DFT results

At the r²SCAN+U level, Ni4FeO5 [I4/m] shows a calculated energy gap of 2.22 eV.
According to GGA-PBE, LiSbS2 [R-3m] has a calculated energy gap of 0.98 eV.
At the DD-r²SCANH with spin-orbit coupling level, Ag2ZnCl4 [I-42m] shows a calculated energy gap of 5.32 eV.
According to HSE06, tantalum oxytrifluoride [Cmcm] has a calculated energy gap of 5.99 eV.
At the r²SCAN+rVV10 level, cinnabar-type mercury telluride shows a calculated energy gap of 0.69 eV. In experiments on HgTe (phase not stated), the band gap is 0.0 eV (zero-gap material).
At the HSE06 level, BaSrO2 [Fd-3m] shows a calculated energy gap of 3.87 eV.
According to r²SCAN, AcBiF6 [Pm-3] has a calculated energy gap of 4.55 eV.
According to HSE06, Rb6HgSe4 [P63mc] has a calculated energy gap of 2.19 eV.
According to r²SCAN, LiPt [P63/mmc] has a calculated energy gap of 0.00 eV.
At the HSE06 level, BaUO2F4 [P-1] shows a calculated energy gap of 4.98 eV.
According to HSE06, Mn2SeS [R-3m] has a calculated energy gap of 2.48 eV.
According to HSE06, GeTe [Pnma] has a calculated energy gap of 0.56 eV. In experiments on GeTe (R3m), the optical gap is 0.8 eV (crystalline, approximate absorption edge, probably Burstein-shifted above the true gap).
According to HSE06+D3, NH4InCl4 [I4_1/a] has a calculated energy gap of 5.20 eV.
At the HSE06 level, rock-salt tin telluride shows a calculated energy gap of 0.17 eV. When SnTe (Fm-3m) is measured, the band gap is 0.18 eV (rock salt).
At the HSE06 level, scandium iodide [P6_3/mmc] shows a calculated energy gap of 2.31 eV.
According to DD-r²SCANH, Na5Co2Al3O10 [C2/m] has a calculated energy gap of 6.48 eV.